Calculations on Cu4SnSiS6 (space group #8) (-3.6% biaxial strain in the (001) plane) with TASK yield a calculated smallest valence-to-conduction band gap at the same k-point of 1.001 eV. When unstrained Cu2Sn0.5Si0.5S3 (alloy, Cc) is measured, the band gap is 1.4 eV.
Calculations on InGa3Te3Se (space group #156) (-0.75% biaxial strain in the (0001) plane) with HSE06+D3 yield a calculated smallest valence-to-conduction band gap at the same k-point of 1.457 eV, an E(ε) − E(0) of 1.141 meV atom⁻¹ and an average in-plane stress (σxx + σyy)/2 (tensile > 0) of -0.720 GPa.
Calculations on TiSiC2 (space group #186) with HSE06 yield a calculated smallest valence-to-conduction band gap at the same k-point of 1.711 eV.
Calculations on Cs3RbAu2P2 (space group #6) (-1.5% biaxial strain in the (001) plane) with r²SCAN0 yield a calculated smallest valence-to-conduction band gap at the same k-point of 2.227 eV.
Calculations on Cs2PbBrI3 (space group Immm) (-0.8% biaxial strain in the (001) plane) with PBEsol yield a calculated smallest valence-to-conduction band gap at the same k-point of 1.725 eV.
Calculations on In2Al2PSb3 (space group P3m1) with r²SCANh yield a calculated smallest valence-to-conduction band gap at the same k-point of 0.430 eV.
Calculations on Cu2CrS4 (space group #121) (at 4 GPa) with HISS yield a calculated smallest valence-to-conduction band gap at the same k-point of 1.572 eV.
Calculations on BaB2HfO6 (space group R-3) (+2% uniaxial strain along [11-20]) with HSE06 yield a calculated smallest valence-to-conduction band gap at the same k-point of 6.520 eV, an E(ε) − E(0) of 2.902 meV atom⁻¹ and a longitudinal stress in uniaxial tension (+) or compression (−) of 3.630 GPa.